Sc<sub>5</sub>Pt<sub>4</sub>Hg [P4/mmm, no. 123] was studied in r²SCAN, where its elastic shear modulus equals 40 GPa and its modulus of elasticity equals 110 GPa.
Within r2SCAN+rVV10, Mg<sub>2</sub>In<sub>2</sub>Te<sub>5</sub> [C2, no. 5] is found to have an elastic shear modulus of 13 GPa and a modulus of elasticity of 34 GPa.
Sc<sub>3</sub>SnB [Pm-3m, no. 221] was studied in r2SCAN+rVV10, where its elastic shear modulus equals 76 GPa and its modulus of elasticity equals 178 GPa.
tin monosulfide (SnS) [Cmcm, no. 63] was studied in r2SCAN+rVV10, where its elastic shear modulus equals 12 GPa and its modulus of elasticity equals 30 GPa. In experiments on SnS (Pnma), the shear modulus is 23.1 GPa (at room temperature, from the speeds of sound, on a sintered polycrystal) and the Young's modulus is 39.6 GPa (ultrasonic pulse echo).
Within r2SCAN+rVV10, Mo2SeS3 [P21/m] is found to have an elastic shear modulus of 38 GPa and a modulus of elasticity of 92 GPa.
Within r²SCAN, Zr2Au [I4/mmm] is found to have an elastic shear modulus of 47 GPa and a modulus of elasticity of 126 GPa.
Sr4Cu2O7 [P21/c] was studied in r2SCAN+rVV10, where its elastic shear modulus equals 63 GPa and its modulus of elasticity equals 159 GPa.
Within r²SCAN, tantalum oxynitride (TaON) [C2/m, no. 12] is found to have an elastic shear modulus of 80 GPa and a modulus of elasticity of 217 GPa.
xanthiosite (nickel arsenate) was studied in r2SCAN+U, where its elastic shear modulus equals 69 GPa and its modulus of elasticity equals 178 GPa.
vanadium antimonate (VSbO<sub>4</sub>) [I4<sub>1</sub>md, no. 109] was studied in r²SCAN, where its elastic shear modulus equals 111 GPa and its modulus of elasticity equals 284 GPa.
Within r²SCAN, ScCoGa<sub>3</sub> [Pm-3m, no. 221] is found to have an elastic shear modulus of 63 GPa and a modulus of elasticity of 158 GPa.
MgNiCu [Cmcm] was studied in r²SCAN, where its elastic shear modulus equals 45 GPa and its modulus of elasticity equals 118 GPa.
corundum-type indium oxide was studied in r²SCAN, where its elastic shear modulus equals 68 GPa and its modulus of elasticity equals 182 GPa. Experimentally, In2O3 (phase not stated) has a Young's modulus of 160.03 GPa (film, 298 K, crystallised by plasma bombardment at -800 V bias, on glass, 30 nm indentation depth, nanoindentation).
Within r2SCAN+rVV10, gurimite (barium orthovanadate) is found to have an elastic shear modulus of 38 GPa and a modulus of elasticity of 99 GPa.
Within r2SCAN+rVV10, InAl<sub>4</sub>As<sub>5</sub> [Imm2, no. 44] is found to have an elastic shear modulus of 41 GPa and a modulus of elasticity of 104 GPa.
Rh<sub>6</sub>NdSb<sub>4</sub> [P-6m2] was studied in r2SCAN+rVV10, where its elastic shear modulus equals 53 GPa and its modulus of elasticity equals 145 GPa.